* hexagonal GdCuO2 in P63/mmc: TASK calculated electronic band gap 3.23 eV
* B19 WIr in Pmma, +1.6% biaxial strain in the (001) plane: HSE06 atomic volume 15.1 Å3/atom; vs measured: unstrained WIr (Pmma): volume = 14.78 Å³/atom (diffraction)
* tetragonal Pb2CaSbBr2Cl in P4/mmm: PET-OMAD-S (machine-learned potential) (remark: without LO-TO splitting) top zone-centre optical mode 199 cm⁻¹
* cubic Zr3In in Pm-3n: PET-OMAD-S (machine-learned potential) modulus of rigidity (Hill average) 31.45 GPa, polycrystalline Young's modulus (Hill) 84.92 GPa, elastic constant C11 172.0 GPa, elastic constant C12 55.66 GPa, elastic constant C44 20.30 GPa, ν_VRH 0.350
* hexagonal Mg2ZnO3 in P-6m2, -1% biaxial strain in the (0001) plane: G0W0+BSE index of refraction n at a wavelength of 589 nm accounting for electron-hole attraction 1.835
* rhombohedral In4AlP3As2 in R3m: PET-MAD-S 1.6 (machine-learned potential) minimum optical phonon frequency ω_min at the Γ point (imaginary modes negative) 35.22 cm⁻¹, lattice thermal conductivity (κxx + κyy + κzz)/3 at 300 K 19.91 W/m·K, κL (⊥ c, 300 K) 22.05 W/m·K, κL,c(300 K) 15.64 W/m·K, direction-averaged lattice contribution to the thermal conductivity at 300 K with every element isotopically pure 19.95 W/m·K
* monoclinic MgSnO3 in C2/m: r²SCAN ⟨d⟩ from the Mg site to its 6 NNs 2.161 Å
* tetragonal NiCo2Cd3 in P4/mmm, on the lattice of NiCo2Al3: GGA-PBEsol average nearest-neighbor distance ⟨dNN⟩ 2.457 Å, ⟨d⟩ from the Cd site to its 8 NNs 2.457 Å
* fcc Ir in Fm-3m, -2.25% uniaxial strain along [111]: GGA-PBEsol atomic volume 13.9 Å3/atom; vs measured: unstrained Ir (Fm-3m): volume = 14.15 Å³/atom (diffraction)
* rhombohedral KNbO3 in R3m: HSE06 calculated electronic band gap 3.69 eV
* tetragonal Li4NiZn3 in P4/mmm: GGA-PBEsol electronic DOS in a window of about ±0.2 eV centered on the Fermi energy 0.393 states/eV per atom
* tetragonal AgMn2InTe4 in I-42m, -0.75% biaxial strain in the (001) plane: LDA maximum spin magnetic moment on a single atom 4.587 μB